When CsH2N (Cm) (+2% biaxial strain in the (100) plane, other dimensions held) is calculated with DFT-PBEsol, the calculated direct gap Eg,dir is 1.904 eV.

We ran DFT-r2SCAN on IrSb3 (Im-3) (-0.8% biaxial strain in the (111) plane) and found that its calculated direct gap Eg,dir is 0.387 eV.

When BN4PSi (R3) (+4.5% biaxial strain in the (10-10) plane) is calculated with PBEsol+D3(BJ), the calculated direct gap Eg,dir is 4.163 eV.

When Cs2AuH (R-3m) is calculated with MS1, the calculated direct gap Eg,dir is 2.431 eV.

When ZrMo2O8 (Pmn21) (-1% uniaxial strain along [010]) is calculated with Hartree-Fock, the calculated direct gap Eg,dir is 13.10 eV.

When Bi6S2Se2Te5 (C2/m) is calculated with HSE06+D3(BJ), the calculated direct gap Eg,dir is 1.004 eV.

When ordered Mg0.5Hg0.5S0.25Se0.75 (P3m1) (-3% biaxial strain in the (10-10) plane) is calculated with HISS, the calculated direct gap Eg,dir is 1.276 eV, the total energy per atom referenced to zero strain is 11.81 meV per atom and the ⟨σ∥⟩ (tension positive) is -2.357 GPa.

We ran DFT (LDA) on NbOClBr2 (C2) and found that its calculated direct gap Eg,dir is 1.965 eV.

When BeS3SeZn3 (R3m) is calculated with DFT-HSE06, the calculated direct gap Eg,dir is 3.539 eV.

When AgGa2NaS2Te2 (C2) (on the lattice of NaAgAl2S2Te2) is calculated with DFT-HSE06, the calculated direct gap Eg,dir is 2.267 eV.

When unstrained O4ScV (I41/amd) is measured, the optical gap is 3.49 eV (77 K, lowest band of the luminescence excitation spectrum). We ran GW (G0W0 from r2SCAN) on scheelite O4ScV (+1.5% biaxial strain in the (001) plane, other dimensions held) and found that its calculated direct gap Eg,dir is 4.043 eV.

Experimentally, MgO6Sb2 (P42/mnm) has an optical gap of 4.3 eV (powder, optical). When MgO6Sb2 (C2/m) is calculated with DFT-PBEsol, the calculated direct gap Eg,dir is 1.396 eV.

We ran PBE0 on ordered PbCdS1.5Te0.5 (Cm) and found that its calculated direct gap Eg,dir is 2.373 eV.

We ran DD-r2SCANH on Hf2SSe5Zr (Cm) and found that its calculated direct gap Eg,dir is 2.129 eV.

We ran evGW0@r2SCAN on BiISr2 (R-3m) and found that its calculated direct gap Eg,dir is 1.948 eV.

When Hf2SSe3 (alloy, P-3m1) is measured, the band gap is 1.35 eV (300 K, optical absorption edge). When Hf2SSe3 (P-3m1) is calculated with DFT-HSE06, the calculated direct gap Eg,dir is 1.365 eV.

We ran DFT-PBEsol on LiTlCl2 (Cmcm) (-1.5% biaxial strain in the (010) plane) and found that its calculated direct gap Eg,dir is 3.573 eV.

When GaIrMgTi (F-43m) (-1% uniaxial strain along [111]) is calculated with WC, the calculated direct gap Eg,dir is 1.146 eV.

We ran DFT-HSE06 on K2Li2O4Th (C2/m) (-0.75% biaxial strain in the (001) plane) and found that its calculated direct gap Eg,dir is 4.635 eV.

When LiRbTe2Zn (P3m1) is calculated with DFT-PBEsol, the calculated direct gap Eg,dir is 0.747 eV.

We ran B1WC on Al2PBi (I-42d) and found that its calculated direct gap Eg,dir is 1.575 eV.

We ran DFT-HSE06 on CdPbO3 (R-3) and found that its calculated direct gap Eg,dir is 1.262 eV and its hole eff. mass (directional harmonic avg.) is 1.287 mₑ.

When CsK2RbSb2Zn (R3m) is calculated with DFT-HSE06, the calculated direct gap Eg,dir is 1.398 eV.

We ran evGW0@PBEsol on YTeBr (Pmmn) (+2% biaxial strain in the (001) plane) and found that its calculated direct gap Eg,dir is 2.881 eV.